[PBEsol] Fe7Zr6(10-11) surface (R-3m, No. 166), 12.7 Å film: total magnetic moment per atom = 0.73 μ_B/atom
[v2-sregTM] VSb3Se8 (R-3m), sheet, 2 layers: total magnetic moment per atom = 0.14 μ_B/atom
[HSE06] Fe3As (P63/mmc), (0001) surface, 4.2 Å film: total magnetic moment per atom = 2.42 μ_B/atom
[LDA] BaSr2Fe2O6 (I4/mmm), (101) surface, 3.8 Å film (remark: not the ground state): total magnetic moment per atom = 0.90 μ_B/atom
[HISS] Ga2CoIr(110) surface (P4/mmm, No. 123), 6.3 Å film: total magnetic moment per atom = 0.36 μ_B/atom
[PBEsol] Fe8Co (I4/mmm), (100) surface, 8.4 Å film: total magnetic moment per atom = 2.50 μ_B/atom
[r2SCAN+rVV10] TaCo2Al5 (I4/mmm), (100) surface, 5.8 Å film: total magnetic moment per atom = 0.19 μ_B/atom
[r²SCAN] RuCeSiH (P4/nmm, No. 129): total magnetic moment per atom = 0.20 μ_B/atom
[HSE06] Ni3CoFe2(010) surface (Cmmm, No. 65), 20.9 Å film: total magnetic moment per atom = 1.76 μ_B/atom
[r²SCAN] face-centered cubic thulium: total magnetic moment per atom = 1.64 μ_B/atom [measured: Tm (phase not stated): saturation moment per atom 7.14 μB (single crystal, 0 K, low-temperature saturation in applied field)]
[HSE12s] Fe5O8 (C2/m), (100) surface, 9.5 Å film: total magnetic moment per atom = 1.38 μ_B/atom
[HSE12s] FeMnCaGe2(100) surface (I-4m2, No. 119), 7.7 Å film: total magnetic moment per atom = 1.26 μ_B/atom
[PBEsol] Fe2Sc3Mg(101) surface (P4/mmm, No. 123), 11.9 Å film: total magnetic moment per atom = 0.16 μ_B/atom
[r2SCAN+rVV10] MnCrSb2O8(010) surface (Cmmm, No. 65), 9.9 Å film (remark: not the ground state): total magnetic moment per atom = 0.58 μ_B/atom
[optB86b-vdW+U] NiBa2N2(001) surface (I4/mmm, No. 139), 18.9 Å film: total magnetic moment per atom = 0.40 μ_B/atom
[HSE06] PdCo (P-6m2, No. 187): total magnetic moment per atom = 1.23 μ_B/atom [measured: PdCo (alloy, Fm-3m): saturation moment per atom 1.165 μB (magnetic induction)]
[OFR2] V2MnSi6 (C222): total magnetic moment per atom = 0.10 μ_B/atom
[HSE06] Co2Fe7(0001) surface (P-3m1, No. 164), 14.6 Å film (remark: doubtful: the cells may be in different spin or electronic states, so their differences needn't come from the stated change): total magnetic moment per atom = 2.66 μ_B/atom
[r²SCAN] BiFe2SbO8 (Immm, No. 71) (remark: not the ground state): total magnetic moment per atom = 0.83 μ_B/atom
[r²SCAN] Co2IrHf2, (100)-oriented film, about 10 Å thick (on the ordered crystal's own axes): total magnetic moment per atom = 0.37 μ_B/atom
[LDA] FeLiCs2Cl6, (110)-oriented film, about 14 Å thick, with F for the outermost Cl: total magnetic moment per atom = 0.50 μ_B/atom
[PBEsol] GaFe5(100) surface (C2/m, No. 12), 10.3 Å film: total magnetic moment per atom = 1.93 μ_B/atom
[PBEsol] beta-copper divanadate (remark: not the ground state): total magnetic moment per atom = 0.18 μ_B/atom
[LDA (VWN)] MnK2H6 (Fm-3m, No. 225): total magnetic moment per atom = 0.33 μ_B/atom
[mBEEF] CoFe3Mn(110) surface (Imm2, No. 44), 4.0 Å film: total magnetic moment per atom = 2.79 μ_B/atom
[PBEsol] Ni5O8(100) surface (C2/m, No. 12), 13.5 Å film (remark: not the ground state): total magnetic moment per atom = 0.24 μ_B/atom
[r²SCAN] Ga6Co5Mn(001) surface (Immm, No. 71), 18.0 Å film: total magnetic moment per atom = 0.62 μ_B/atom
[rVV10] CdV2Br6 (C2/m, No. 12), 2D sheet, 1 layer (remark: not the ground state): total magnetic moment per atom = 0.67 μ_B/atom
[r²SCAN] CuCo4Ti5(110) surface (P4/mmm, No. 123), 6.2 Å film (remark: doubtful): total magnetic moment per atom = 0.00 μ_B/atom
[vdW-DF2] Ni2Co5 (C2/m, No. 12): total magnetic moment per atom = 1.30 μ_B/atom
[LDA] CrGeO4(110) surface (I41md, No. 109), 8.8 Å film: total magnetic moment per atom = 0.33 μ_B/atom
[r²SCAN] Rh3Mn2Ge, (010)-oriented film, about 13 Å thick (on the ordered crystal's own axes), with Re for the outermost Mn: total magnetic moment per atom = 1.39 μ_B/atom